DFT (LDA) predicts that monoclinic Sr₃Al₂As₄ [C2/c] has a computed bandgap energy of 1.07 eV.
r2SCAN+rVV10 predicts that rhombohedral BaCuZnIn [R3m] has a computed bandgap energy of 0.00 eV.
HISS gives Ga3AlSbP3 [Pm] (on the lattice of Ga3AlSbAs3) a computed bandgap energy of 1.16 eV.
In experiments on ZnP2 (P43212), the band gap is 2.22 eV (roughly, an indirect gap, at 4.2 K, by optical absorption, on a single crystal). DFT-HSE06 predicts that orthorhombic ZnP₂ [Pna2₁] has a computed bandgap energy of 2.20 eV.
HISS+SOC predicts that monoclinic ordered Hf₀.₅Ti₀.₅Te₂ [P2/m] (external pressure of 4.5 GPa) has a computed bandgap energy of 0.00 eV.
B3LYP gives γ-H₄NBr (uniaxial strain ε = -0.75% along [100]) (remark: doubtful: the step to a band edge, which was taken from another method's bands, may not hold here) a computed bandgap energy of 5.91 eV.
DFT-HSE06 predicts that tetragonal Zn₅Ag [P4/mmm] has a computed bandgap energy of 0.00 eV.
DFT (LDA) predicts that cubic Ca₆ZrSe₈ [Fm3̄m] (biaxially strained by +2.4% in the (111) plane, cell otherwise fixed) has a computed bandgap energy of 1.58 eV.
DFT-r2SCAN gives tetragonal MgZr₂Rh [P4mm] (external pressure of 4.5 GPa) a computed bandgap energy of 0.00 eV.
In the lab, Nb (Im-3m) shows a band gap of 0 eV (a metal, no gap). HSE03 predicts that omega-Nb has a computed bandgap energy of 0.00 eV.
DD-RSH-CAM gives LaSc2F3At6 [Cm] a computed bandgap energy of 2.82 eV.
rVV10 gives triclinic LiS₈ [P1̄] (external pressure of 4.5 GPa) a computed bandgap energy of 0.00 eV.
PBEsol+SOC gives TiPt3 [I4/mmm] a computed bandgap energy of 0.00 eV.
HISS gives rhombohedral Hf₂IrCo₃ [R3̄m] a computed bandgap energy of 0.00 eV.
DFT-r2SCAN gives rhombohedral BaCa₂SeO₆ [R3̄] ((0001) biaxial strain, ε = -2%) a computed bandgap energy of 3.38 eV.
HSE06+D3 gives triclinic Hf₃SeS₄Te [P1] a computed bandgap energy of 1.28 eV.
DFT-HSE06 gives trigonal Y₂O₂Se [P3̄m1] (ε = -3% along [112̄0], all other strain components zero) a computed bandgap energy of 3.09 eV.
AM05 gives hexagonal ZnNi₂Cu₃ [P6/mmm] (lattice parameters set to MgNi₂Cu₃ values) a computed bandgap energy of 0.00 eV.
HSE06+D3 gives triclinic H₃S₂ [P1] (external pressure of 1.5 GPa) a computed bandgap energy of 4.81 eV.
DFT-r2SCAN predicts that orthorhombic Cd₂MgSeTe₂ [Imm2] has a computed bandgap energy of 1.47 eV.
DFT-r2SCAN gives orthorhombic Zr₆Mn₂FeRh₃ [Cmmm] a computed bandgap energy of 0.00 eV.
r2SCAN+D3(BJ) gives InGa3Sb2As2 [R3m] a computed bandgap energy of 0.00 eV.
rVV10 gives HfPtSSe3 [P3m1] a computed bandgap energy of 0.19 eV.
DFT-HSE06 predicts that hexagonal Ru₇Pt [P6̄m2] has a computed bandgap energy of 0.00 eV.
DFT-r2SCAN gives CsCu2RhCl6 [R-3] (at 6 GPa) a computed bandgap energy of 0.75 eV.
MS2 predicts that orthorhombic ordered Mg₀.₈Zn₀.₂O [Immm] (external pressure of 4 GPa) has a computed bandgap energy of 3.65 eV.
RS-DDH gives orthorhombic GeN [Pnnm] a computed bandgap energy of 2.18 eV.
DFT-r2SCAN predicts that tetragonal AgHg₂GaTe₄ [I4̄2m] (remark: doubtful: the gap is so narrow that the bands may be crossed or inverted) has a computed bandgap energy of 0.14 eV.
HSE06+D3 gives monoclinic TeBr₃ [Cm] a computed bandgap energy of 2.93 eV.
DFT-HSE06 gives NaMgAs [F-43m] (on the lattice of NaMgSb) a computed bandgap energy of 0.78 eV.
DFT (LDA) gives Cd4Hg2S4TeSe [P1] (remark: doubtful: the gap is so narrow that the bands may be crossed or inverted) a computed bandgap energy of 0.05 eV.
HISS+SOC predicts that monoclinic MgSc₂HfN₄ [P2/m] (uniaxial strain ε = +2% along [100]) has a computed bandgap energy of 1.20 eV.